[HSE] In2NAs [#115]: calculated band gap = 0.0 eV
[AM05] NbAs (niobium monoarsenide) [#109], constrained to the NbP lattice: calculated band gap = 0.0 eV [observed: unstrained NbAs (I41md): band gap = 0 eV (a metal, no gap)]
[WC] SnGe [#216], (001) biaxial strain, ε = +1.5%: calculated band gap = 0.0 eV
[GGA-PBE] RuCoSi2 [#123], constrained to the RuCoAl2 lattice: calculated band gap = 0.0 eV